First-principles data

1. SiGe (Pmma): rev-vdW-DF2 calculated widest gap near the Fermi level 0.358 eV, calculated gap between filled and empty levels 0.358 eV [measured: Si0.5Ge0.5 (alloy, amorphous): optical gap = 1.43 eV (film, hydrogenated a-Si,Ge:H, about 50 at.% Ge, magnetron sputtered, Tauc plot)]
2. LiAlS2 (P3m1): r²SCAN calculated widest gap near the Fermi level 2.115 eV, calculated gap between filled and empty levels 2.115 eV
3. MnTi3O8 (P63mc), vanadium-on-Ti substitution, 1 in 6: PBE+U (remark: doubtful) calculated widest gap near the Fermi level 1.108 eV
4. GeSi5N8 (Pm), neutral Si vacancy (site 3 of 5), 28-atom cell: r²SCAN0 (remark: doubtful: the moment doesn't fit the electron count, so bands are partly filled on this k-mesh) calculated widest gap near the Fermi level 3.825 eV, calculated gap between filled and empty levels 0.000 eV, net spin moment of the cell 3 μB, largest spin moment on one atom 0.842 μB
5. HfSSe (P3m1): DFT-LDA calculated widest gap near the Fermi level 0.411 eV, calculated gap between filled and empty levels 0.411 eV
6. GeSi7C8 (P3m1), Ga-on-Si substitution (site 6 of 7), 14.3% Ga: GGA-PBE calculated widest gap near the Fermi level 0.806 eV, calculated gap between filled and empty levels 0.000 eV
7. ZrGeO4 (I41/a), neutral O vacancy, 24-atom cell: HSE06@PBE calculated widest gap near the Fermi level 3.889 eV, calculated gap between filled and empty levels 3.889 eV
8. MoW3S4Te4 (P3m1): DFT-LDA calculated widest gap near the Fermi level 0.408 eV, calculated gap between filled and empty levels 0.408 eV
9. SnZrBa2O6 (P4/mmm): DFT-LDA calculated widest gap near the Fermi level 3.182 eV, calculated gap between filled and empty levels 3.182 eV [measured: BaZr0.5Sn0.5O3 (alloy, Pm-3m): band gap = 4.2 eV (UV-vis diffuse reflectance at room temperature)]
10. In3Ga2Al3N8 (P3m1), Si substituting for Ga (site 2 of 2), 1 in 6: r²SCAN calculated widest gap near the Fermi level 0.249 eV, calculated gap between filled and empty levels 0.000 eV
11. ZrLi2TeO6 (R3), neutral He interstitial, 40-atom cell: HSE06@PBE calculated widest gap near the Fermi level 4.852 eV, calculated gap between filled and empty levels 4.852 eV [measured: undoped ZrLi2TeO6 (R3): band gap = 4.06 eV]
12. GaSe, two-dimensional (2D) nanosheet, under -0.8% of biaxial strain in its plane: HSE06@PBE calculated widest gap near the Fermi level 3.167 eV, calculated gap between filled and empty levels 3.167 eV
13. AlScN2 (R-3m): vdW-DF-C09 calculated widest gap near the Fermi level 0.697 eV, calculated gap between filled and empty levels 0.697 eV
14. GeSiS4 (I-4): HSE06@PBE calculated widest gap near the Fermi level 3.411 eV, calculated gap between filled and empty levels 3.411 eV
15. BiAgCs2F6 (Fm-3m), neutral Cs vacancy, 30-atom cell: GGA-PBEsol calculated widest gap near the Fermi level 2.772 eV, calculated gap between filled and empty levels 0.000 eV
16. vacancy-ordered double perovskite PdRb2Cl6 (Fm-3m): HSE06@PBE calculated widest gap near the Fermi level 2.470 eV, calculated gap between filled and empty levels 2.470 eV